DFT results

formula & symmetry & system & method & remark & result & experiment \\
\hline
ordered Si$_{2.5}$Ge$_{1.5}$C & Cm & - & PET-OMat-S (machine-learned potential) & - & arithmetic mean of the Voigt and Reuss shear moduli 69.89 GPa; Young's modulus E in the Hill approximation 171.7 GPa; VRH Poisson's ratio 0.228; empirically predicted hardness H$_{V}$ 10.55 GPa; polycrystalline P-wave velocity 7.144 km/s; polycrystalline shear wave velocity 4.239 km/s & - \\
CrSnO2 & P63/mmc & - & PET-OMat-S (machine-learned potential) & - & volume 13.9 Å³/atom & - \\
BiK$_{2}$CsF$_{6}$ & R3 & - & r2SCAN meta-GGA & doubtful & hole effective mass (harmonic mean over directions) 3.640 m_0 & - \\
WNb$_{3}$S$_{8}$ & R3m & - & r²SCAN+D3(BJ) & - & minimum optical phonon frequency ω$_{min}$ at the Γ point (imaginary modes negative) 92.90 cm-1 & - \\
ZrSi2C3 & Imm2 & - & HSE06 hybrid DFT & - & calculated energy gap 1.11 eV & - \\
Mo$_{7}$NbC$_{4}$ & P3m1 & - & SG4 & - & D(E) averaged from about 0.4 eV below to about 0.4 eV above E$_{F}$ 0.447 states/eV per atom; ΔH$_{mix}$ relative to Mo$_{2}$C (P$\bar{3}$m1) and Nb$_{2}$C (P$\bar{3}$m1) -18.95 meV/atom & - \\
InPd$_{2}$ & R3m & - & PET-OMAD-S (machine-learned potential) & without LO-TO splitting & highest Γ-point phonon frequency 210 cm-1 & - \\
IrBiS & Pca21 & - & HSE06 hybrid DFT & - & calculated direct gap E$_{g}$,dir 1.700 eV & - \\
InGa2Al & P4/mmm & - & r2SCAN meta-GGA & without LO-TO splitting & highest Γ-point phonon frequency 193 cm-1 & - \\
InScC & R$\bar{3}$m & in the unit cell of ScInO & r2SCAN meta-GGA & - & mean nearest-neighbor separation 2.426 Å; mean C-site bond distance (CN = 4) 2.097 Å & - \\
Hg2Zn4TeSSe4 & C2 & - & Stillinger-Weber (force field) & - & polycrystalline shear wave velocity 2.009 km/s; Debye temperature derived from elastic moduli 229.6 K & - \\
SnMo$_{3}$Ti$_{3}$Ge & R3 & - & PET-MAD-S 1.6 (machine-learned potential) & - & elastic tensor component C$_{44}$ 91.43 GPa; VRH Poisson's ratio 0.265; polycrystalline P-wave velocity 5.795 km/s; polycrystalline shear wave velocity 3.278 km/s; Debye temperature derived from elastic moduli 430.9 K & - \\
Ga2Al5P4Sb3 & R3m & - & GGA-PBEsol & - & calculated energy gap 0.00 eV & - \\
Mn3FeAg2Al6 & I4mm & - & r2SCAN meta-GGA & doubtful: the cell isn't fully relaxed & ΔE$_{f}$ -0.19 eV/atom & - \\
B$_{5}$N$_{4}$P & Imm2 & - & GGA-PBEsol & - & volume 6.9 Å³/atom & - \\
AgSrSCl & P4/nmm & -1.2% uniaxial deformation along [001] & DFT-LDA & - & calculated direct gap E$_{g}$,dir 1.074 eV & - \\
AlCuPt & P$\bar{3}$m1 & - & r²SCAN+SOC & - & D(E) averaged from about 0.2 eV below to about 0.2 eV above E$_{F}$ 0.303 states/eV per atom & - \\
ordered Hf$_{0.25}$Zr$_{0.75}$N & Pm$\bar{3}$m & - & r2SCAN meta-GGA & - & D(E) averaged from about 0.2 eV below to about 0.2 eV above E$_{F}$ 0.320 states/eV per atom & - \\
NiSrSeO$_{6}$ & P312 & - & DFT-LDA & - & calculated energy gap 1.18 eV & - \\
Ba$_{2}$SH$_{2}$ & P$\bar{3}$m1 & external pressure of 6 GPa & r²SCAN+D3(BJ) & - & calculated direct gap E$_{g}$,dir 2.395 eV & - \\
BaAsO$_{3}$ & R3m & - & MACE-MPA-0 (machine-learned potential) & - & minimum optical phonon frequency ω$_{min}$ at the Γ point (imaginary modes negative) -117.1 cm-1 & - \\
RuCaSr$_{2}$O$_{6}$ & I4/m & - & HSE06 hybrid DFT & - & ΔE$_{f}$ -2.16 eV/atom & - \\
geikielite (magnesium titanate) & R$\bar{3}$ & - & r2SCAN meta-GGA & - & elastic tensor component C$_{44}$ 89.14 GPa; VRH Poisson's ratio 0.275; polycrystalline P-wave velocity 8.953 km/s; polycrystalline shear wave velocity 4.991 km/s; Debye temperature derived from elastic moduli 762.3 K & longitudinal speed of sound = 8.38 km/s (ilmenite structure, polycrystal), transverse speed of sound = 4.49 km/s (ilmenite structure, polycrystal), Debye temperature = 687 K (from elastic constants, from the density and sound velocities measured by Liebermann) \\
Ni$_{4}$VNb$_{3}$ & I4mm & - & HSE06 hybrid DFT & - & volume 13.6 Å³/atom & - \\
CsKTe & P42/mmc & - & MACE-MPA-0 (machine-learned potential) & - & minimum optical phonon frequency ω$_{min}$ at the Γ point (imaginary modes negative) 22.79 cm-1 & - \\
rocksalt indium arsenide & - & in the unit cell of InP & r2SCAN meta-GGA & - & calculated energy gap 0.00 eV & unstrained InAs (F-43m): band gap = 0.35 eV (298 K) \\
Pt$_{3}$Co & C2/m & ε$_{biax}$ = +3.6% in the (001) plane, all other strains zero & HSE12s & - & magnetic moment per atom 0.90 Bohr magnetons per atom & unstrained Co0.25Pt0.75 (Pm-3m): saturation moment per atom = 0.61 μB \\
MnNiO2 & Cmmm & at 4 GPa & HSE06 hybrid DFT & - & magnetic moment per atom 1.25 Bohr magnetons per atom & - \\
Ga$_{3}$BP$_{3}$Sb & Amm2 & - & GGA-PBEsol & - & maximum zone-centre phonon frequency ω$_{max}$ of the modelled cell 619.0 cm-1 & - \\
C$_{3}$Si & Pmma & - & SevenNet-l3i5 (machine-learned potential) & doubtful: it relaxed to a cell whose proportions differ from the given one's by over 8% & minimum optical phonon frequency ω$_{min}$ at the Γ point (imaginary modes negative) 271.0 cm-1 & - \\
TaTi$_{5}$N$_{6}$ & P$\bar{3}$m1 & - & HISS & - & calculated energy gap 0.00 eV & - \\
ordered In$_{0.75}$Al$_{0.25}$Bi & P$\bar{4}$m2 & - & HSE06 hybrid DFT & - & calculated energy gap 0.00 eV & - \\